First-principles data

orthorhombic HgSeTe3Zn3 (Pmm2), +1.12% [100]/[010] shear strain
functional: SevenNet-l3i5 (machine-learned potential)
remark: without LO-TO splitting
top optical phonon: 183 cm-1

AgInI4 (I-4), at 3 GPa
functional: DFT-PBEsol
remark: without LO-TO splitting
top optical phonon: 186 cm-1

Lu2O3 (Pnma), on the lattice of Y2O3
functional: DFT (r2SCAN)
remark: without LO-TO splitting
top optical phonon: 582 cm-1
experiment: unstrained Lu2O3 (Ia-3): highest zone-centre phonon = 612 cm⁻¹ (Raman)

beta-AgAlO2
functional: hybrid DFT (HSE06)
remark: without LO-TO splitting
top optical phonon: 866 cm-1
experiment: AgAlO2 (3-layer polytype, R-3m): highest zone-centre phonon = 711 cm⁻¹ (powder, Raman)

rhombohedral O6ScY3 (R-3)
functional: r2SCAN+D3(BJ)
remark: without LO-TO splitting
top optical phonon: 643 cm-1

MgCd4Te5 (I-4m2), -2% biaxial strain in the (001) plane
functional: PET-OMat-S (machine-learned potential)
remark: without LO-TO splitting
top optical phonon: 267 cm-1

Ga3Al2BAs6 (P3m1), +1.6% biaxial strain in the (0001) plane, other dimensions held
functional: DFT (r2SCAN)
remark: without LO-TO splitting
top optical phonon: 626 cm-1

monoclinic CdCu2S2SiTe2 (C2)
functional: DFT (LDA)
remark: without LO-TO splitting
top optical phonon: 469 cm-1

triclinic AlInLi2S3Se (P1), (001) in-plane biaxial strain of +1.6%, no out-of-plane cell relaxation
functional: PET-MAD-S 1.6 (machine-learned potential)
remark: without LO-TO splitting
top optical phonon: 420 cm-1

V3W5 (Im-3m)
functional: PET-MAD-S 1.6 (machine-learned potential)
remark: without LO-TO splitting
top optical phonon: 271 cm-1

trigonal AsGa4N3 (P3m1), uniaxial strain ∥ [1-100]: +3%, transverse dimensions constant
functional: PET-MAD-S 1.6 (machine-learned potential)
remark: without LO-TO splitting
top optical phonon: 647 cm-1

tetragonal PbSe2Sn (P4/mmm), biaxially strained by -0.8% in the (001) plane
functional: DFT (LDA)
remark: without LO-TO splitting
top optical phonon: 107 cm-1

In3Al5P6Sb2 (R3m)
functional: DFT (r2SCAN)
remark: without LO-TO splitting
top optical phonon: 448 cm-1

CaScLi2Ga2 (P-3m1), +1.5% biaxial strain in the (0001) plane
functional: DFT-PBEsol
remark: without LO-TO splitting
top optical phonon: 388 cm-1

tetragonal MgZnZr2 (P4/mmm)
functional: hybrid DFT (HSE06)
remark: without LO-TO splitting
top optical phonon: 305 cm-1

tetragonal MgZn6Zr (P4/mmm)
functional: PET-OMat-S (machine-learned potential)
remark: without LO-TO splitting
top optical phonon: 245 cm-1

InAl2NAs2 (Immm)
functional: DFT (r2SCAN)
remark: doubtful: it relaxed to a cell whose proportions differ from the given one's by over 8%; without LO-TO splitting
top optical phonon: 362 cm-1

tetragonal O2Pb3Y6 (I4/mmm)
functional: DFT (LDA)
remark: without LO-TO splitting
top optical phonon: 378 cm-1

trigonal Pt2S2SeTe (P3m1)
functional: r2SCAN+rVV10
remark: without LO-TO splitting
top optical phonon: 322 cm-1

rhombohedral Br6CsSb (R-3), using the CsSbCl6 cell parameters
functional: DFT-PBEsol
remark: without LO-TO splitting
top optical phonon: 223 cm-1

Ti2FeIr2PdAl2 (P-4m2)
functional: DFT (r2SCAN)
remark: without LO-TO splitting
top optical phonon: 356 cm-1

orthorhombic Ag8CoCu (Cmmm)
functional: EAM (force field)
remark: not the ground state; without LO-TO splitting
top optical phonon: 204 cm-1

tetragonal CrFeV4 (P4/mmm), biaxially strained by +1% in the (001) plane
functional: PET-OMAD-S (machine-learned potential)
remark: without LO-TO splitting
top optical phonon: 318 cm-1

monoclinic Bi2O6S (C2/c)
functional: DFT (r2SCAN)
remark: without LO-TO splitting
top optical phonon: 1123 cm-1

CSe (Pnma), at 0.5 GPa
functional: r2SCAN+D3(BJ)
remark: without LO-TO splitting
top optical phonon: 1057 cm-1

tetragonal CdCu2Se4Si (I-42m)
functional: DFT (r2SCAN)
remark: without LO-TO splitting
top optical phonon: 406 cm-1

MnNiCu2 (I4/mmm)
functional: DFT-PBEsol
remark: without LO-TO splitting
top optical phonon: 277 cm-1

orthorhombic BiCLaNi2 (Cmcm)
functional: MACE-MPA-0 (machine-learned potential)
remark: without LO-TO splitting
top optical phonon: 803 cm-1

tetragonal CdPbSb4Sn2 (I-4), (001) in-plane biaxial strain of +1.6%, no out-of-plane cell relaxation
functional: DFT (r2SCAN)
remark: without LO-TO splitting
top optical phonon: 163 cm-1

rhombohedral Ge3S2Se2Sn (R3m), at 6 GPa
functional: PET-OMAD-S (machine-learned potential)
remark: without LO-TO splitting
top optical phonon: 256 cm-1

hexagonal Mo3Ta4 (P6/mmm), using the Ta4Cr3 cell parameters
functional: DFT (r2SCAN)
remark: without LO-TO splitting
top optical phonon: 419 cm-1

trigonal LiSTeY (P3m1)
functional: MACE-MPA-0 (machine-learned potential)
remark: without LO-TO splitting
top optical phonon: 362 cm-1